First-principles data

Task: estimate the PBE result for SrCaNi5Zn5 in Cmm2 (+1.5% uniaxial strain along [100]).
Answer: volume 16 Å³/atom

Q: What does PET-MAD-S 1.6 (machine-learned potential) give for alpha-CsCl in Pm-3m (biaxial ε∥ = -1.5%, (111) plane)?
A: The energy relative to the unstrained cell is 2.312 meV/atom and the mean in-plane stress, positive in tension is -0.612 GPa.

Task: estimate the PBE result for rhombohedral Mg2TiGeO6 in R3 (biaxial ε∥ = -2.4%, (10-10) plane).
Answer: lattice constant c 13.59 Å, density 4.407 g/cm³, mean distance to the nearest neighbour 1.897 Å, shortest distance from Mg to its first shell of neighbours 2.009 Å, longest distance from Mg to its first shell of neighbours 2.205 Å and strain normal to the (10-10) plane 1.810 %

Q: What does PBE give for La2YAl3O9 in Cmmm (+3% biaxial strain in the (001) plane) (remark: doubtful)?
A: The hole mass (harmonic mean over directions) is 0.889 m_e.

Task: estimate the SevenNet-0 (machine-learned potential) result for Zn2Hg2SeTe3 in Pm.
Answer: lowest optical phonon at the zone centre (negative if imaginary) 19.09 cm⁻¹

Task: estimate the PBEsol result for cubic Ir2Cu in Fm-3m.
Answer: volume 15 Å³/atom

Task: estimate the PBEsol+D3(BJ) result for an ultrathin sheet of BSb.
Answer: ionization energy 4.6 eV

Task: estimate the PBE result for L10 MnGa in P4/mmm (under 3 GPa).
Answer: lowest optical phonon at the zone centre (negative if imaginary) 190.9 cm⁻¹

Task: estimate the LDA result for hexagonal CdZnSSe in P-6m2.
Answer: calculated band gap 1.0 eV
In experiments on Cd0.5Zn0.5S0.5Se0.5 (wurtzite, P63mc), the band gap is 2.43 eV (film, 300 K, optical transmission).

Task: estimate the r2SCAN result for BaCr2Ta2O9 in Cmc21.
Answer: net magnetic moment 0.4 μB/atom

Q: What does PBE give for monoclinic ordered Sc0.5In0.5N in C2/m (remark: doubtful)?
A: The mean electron effective mass is 0.43 m_e.

Q: What does SevenNet-0 (machine-learned potential) give for PbMg2SeTe2 in Cm (remark: without LO-TO splitting)?
A: The highest zone-center phonon frequency is 258 cm-1.

Q: What does SevenNet-0 (machine-learned potential) give for rhombohedral InGa2AlO6 in R3?
A: The volume is 10 Å³/atom.

Q: What does PBEsol give for rhombohedral InGaO3 in R-3?
A: The calculated smallest direct gap is 1.920 eV.
In experiments on InGaO3 (β-Ga2O3 type, C2/m), the band gap is 3.3 eV (approximate).

Task: estimate the PBEsol result for HfZrTi2S8 in C222.
Answer: formation energy -1.3 eV/atom

Task: estimate the LDA result for tetragonal Rb2CaZnF6 in P4/mmm (remark: doubtful: it includes the strain energy of another functional's geometry).
Answer: formation energy -3.2 eV/atom

Q: What does PBEsol give for trigonal W2Mo in P-3m1 (biaxial ε∥ = -1.5%, (0001) plane)?
A: The strain normal to the (0001) plane is 1.417 %.

Task: estimate the revPBE result for tetragonal Hf3NbO8 in P-4m2 (remark: doubtful: it includes the strain energy of another functional's geometry).
Answer: formation energy -2.9 eV/atom

Q: What does PBE+U give for TlMnTiO4 in Pnma?
A: The lattice constant a is 12.27 Å, the lattice constant b is 2.985 Å and the lattice constant c is 10.90 Å.

Task: estimate the PBEsol result for ZrCl in P63mc.
Answer: density of states at the Fermi level 1.285 states/eV per atom and mean Fermi velocity 2.642 10⁵ m/s

Q: What does PBEsol give for HfTi3O8 in Cmmm (-0.75% biaxial strain in the (010) plane) (remark: doubtful)?
A: The mean electron effective mass is 0.98 m_e.

Q: What does PBEsol give for A15 Nb3Ir (biaxial ε∥ = +2.4%, (001) plane)?
A: The volume is 17 Å³/atom.
In experiments on unstrained Nb3Ir (Pm-3n), the volume is 16.89 Å³/atom (diffraction).

Q: What does PBE+D3(BJ) give for trigonal Mg3H4Se5 in P-3m1 (under 4 GPa)?
A: The change in volume is -10.15 %.

Task: estimate the PBEsol result for tetragonal LuYAl2O6 in P4/mmm (under 6 GPa).
Answer: calculated band gap 2.9 eV

Task: estimate the PW91 result for an ultrathin sheet of MoSe2 (uniaxial strain of +2.4% in the sheet plane, transverse to the shortest primitive vector, no Poisson relaxation).
Answer: hole mass (harmonic mean over directions) 0.625 m_e

Task: estimate the PBEsol result for monoclinic ordered Sn0.3125Ge0.3125Si0.375 in Cm (biaxial ε∥ = +0.75%, (001) plane).
Answer: longest distance from Sn to its first shell of neighbours 2.760 Å and strain normal to the (001) plane -0.496 %

Q: What does r2SCAN give for tetragonal NaBi in P4/mmm?
A: The volume is 28 Å³/atom.

Q: What does PBEsol give for tetragonal SrC2 in I4/mmm (+3% uniaxial strain along [110])?
A: The energy relative to the unstrained cell is 4.362 meV/atom and the uniaxial stress, positive in tension is 2.398 GPa.

Q: What does PBE give for cubic Mo6GaAs in Pm-3 (biaxial ε∥ = -1%, (001) plane) (remark: doubtful)?
A: The density of states within about 0.2 eV of the Fermi level is 0.459 states/eV per atom.

Q: What does PBE+U give for orthorhombic LuCo7O12 in Immm?
A: The largest spin moment on one atom is 1.980 μB.

Task: estimate the PBEsol result for NdPd2Si2 in I4/mmm (+0.8% biaxial strain in the (001) plane).
Answer: lattice constant a 4.170 Å, lattice constant c 9.959 Å, density 7.925 g/cm³, mean distance to the nearest neighbour 2.566 Å, shortest distance from Nd to its first shell of neighbours 3.177 Å and longest distance from Nd to its first shell of neighbours 3.247 Å
In experiments on unstrained NdPd2Si2 (I4/mmm), a = 4.203, c = 9.891 Å (powder, diffraction).

Task: estimate the HSE06 result for a sheet of BiSbSe2Te.
Answer: calculated band gap 1.2 eV